First-principles data

* Au2In [P63/mmc], on the lattice of Cu2In: DFT (PBEsol) density of states within about 0.2 eV of the Fermi energy 0.150 states/eV per atom
* wurtzite InN [P63mc]: DFT-LDA calculated Eg 0.0 eV; vs experiment: band gap = 0.72 eV
* SnSi3 [P3m1], -1.6% biaxial strain in the (0001) plane: PET-OMAD-S (machine-learned potential) energy difference ΔE with respect to the unstrained lattice 5.831 meV atom⁻¹, mean in-plane normal stress in the tension-positive convention -2.658 GPa
* In3GaSe3S [P3m1, no. 156], -3% (0001) biaxial strain: r2SCAN+rVV10 calculated Eg 1.5 eV
* RbKNb2O6 [P4/mmm]: DFT (PBE) (remark: doubtful: it includes the strain energy of another functional's geometry) heat of formation -2.4 eV/atom
* SnGe3Si2N8 [Pm, no. 6]: HSE06@PBE calculated smallest valence-to-conduction band gap at the same k-point 3.882 eV
* Bi2Br3I3, sheet, +2.4% uniaxial strain in its plane, at right angles to a shortest lattice vector: PW91 (remark: doubtful) conduction band minimum below the vacuum level 4.2 eV
* moissanite-6H (silicon carbide): non-SCC DFTB (tight binding) relative energy E_rel (reference: R3m structure) -1.07 meV atom⁻¹
* MgZn5S4Te2 [P3m1], +4.5% biaxial strain in the (0001) plane: HSE06@PBE calculated smallest valence-to-conduction band gap at the same k-point 1.259 eV
* ZrPbPBr, sheet, under an in-plane biaxial strain of +0.8%: DFT (PBE) calculated Eg 0.0 eV
* rock-salt ZnO [Fm-3m], +4.5% biaxial strain in the (001) plane: DFT-LDA calculated smallest valence-to-conduction band gap at the same k-point 2.297 eV; vs experiment: unstrained ZnO (wurtzite, P63mc): band gap = 3.37 eV
* Pb4S2SeTe [Pmm2, no. 25]: PBE0@PBE calculated Eg 1.1 eV
* NaLiTa2O6 [Cmmm, no. 65]: MACE-MPA-0 (machine-learned potential) lowest optical-branch frequency at the BZ center (negative for an imaginary mode) -228.1 cm⁻¹
* HfZr3O8 [Pmm2, no. 25], -1% (100) biaxial strain: DFT (PBEsol) atomic volume 11 Å³ per atom
* AuCuGa2O4 [P-6m2, no. 187]: MACE-MPA-0 (machine-learned potential) bulk modulus B0 127 GPa
* Si2GeO6 [C2, no. 5], (001) in-plane biaxial strain of +2.25%, no out-of-plane cell relaxation: DFT (PBEsol) energy difference ΔE with respect to the unstrained lattice 2.794 meV atom⁻¹, mean in-plane normal stress in the tension-positive convention 1.729 GPa
* Fe5Pt3 [Cmmm, no. 65]: DFT (PBE) atomic volume 14 Å³ per atom
* W4S5Se3 [Pm, no. 6], Pm ordering, 35% unlike pairs: DFT (PBEsol) (remark: doubtful: it includes the strain energy of another functional's geometry) heat of formation -0.8 eV/atom
* GaCoO3 [Pm-3m, no. 221]: r2SCAN meta-GGA calculated Eg 0.0 eV
* delta′-niobium mononitride [P63/mmc, no. 194], -1% axial strain in the [0001] direction: PET-OMAD-S (machine-learned potential) lowest optical-branch frequency at the BZ center (negative for an imaginary mode) 181.8 cm⁻¹
* AlB5N6 [P-62m, no. 189], (0001) in-plane biaxial strain of +4.5%, no out-of-plane cell relaxation: PBE+D3(BJ) energy difference ΔE with respect to the unstrained lattice 104.0 meV atom⁻¹, mean in-plane normal stress in the tension-positive convention 36.01 GPa
* HfZrSn2Se8 [C2, no. 5]: HSE06@PBE (remark: doubtful: the step to a band edge, which was taken from another method's bands, may not hold here) calculated smallest valence-to-conduction band gap at the same k-point 1.740 eV
* WTe2, sheet, +0.8% biaxial strain in its plane: DFT (PBEsol) energy difference ΔE with respect to the unstrained lattice 1.439 meV atom⁻¹, mean normal membrane stress (tension positive) 0.858 N/m
* chalcopyrite copper gallium disulfide [I-42d, no. 122], initial structure: I-42d: revPBE+D3(BJ) atomic volume 18 Å³ per atom; vs experiment: volume = 18.75 Å³/atom (diffraction)
* PbZnS2 [R-3m, no. 166]: PET-MAD-S 1.6 (machine-learned potential) G_Hill 22.51 GPa, Young's modulus (Voigt–Reuss–Hill average) 61.36 GPa, stiffness matrix element C11 101.3 GPa, stiffness matrix element C12 64.99 GPa, stiffness matrix element C13 52.38 GPa, stiffness matrix element C33 132.3 GPa
* LuGa2AlO6 [R3, no. 146]: DFT (PBEsol) density 7.083 g/cm³, mean nearest-neighbour distance 1.941 angstrom, lattice parameter a 5.091 angstrom, cell length c 13.70 angstrom
* rock-salt titanium monocarbide [Fm-3m, no. 225], +2% (111) biaxial strain: GFN1-xTB (tight binding) lowest optical-branch frequency at the BZ center (negative for an imaginary mode) 344.4 cm⁻¹
* VMoS2Te2 [P3m1, no. 156]: PBE+D3(BJ) heat of formation -0.6 eV/atom
* Pb2CGe [P-4m2, no. 115], applied [001]–[100] shear of +2.25%: r2SCAN meta-GGA density of states within about 0.2 eV of the Fermi energy 0.309 states/eV per atom
* AlB3As4 [Imm2, no. 44]: PBE+D3(BJ) density 3.929 g/cm³, mean nearest-neighbour distance 2.007 angstrom, lattice parameter a 3.509 angstrom, b lattice parameter 13.83 angstrom, cell length c 6.255 angstrom, mean distance between the As site and its first-shell neighbors 2.009 angstrom
* hcp Ag [P63/mmc], -3.6% biaxial strain in the (0001) plane, other dimensions held: r2SCAN meta-GGA (remark: doubtful) energy difference ΔE with respect to the unstrained lattice 39.61 meV atom⁻¹
* ZnY6Ag [P-6m2, no. 187]: r2SCAN meta-GGA density of states within about 0.2 eV of the Fermi energy 0.956 states/eV per atom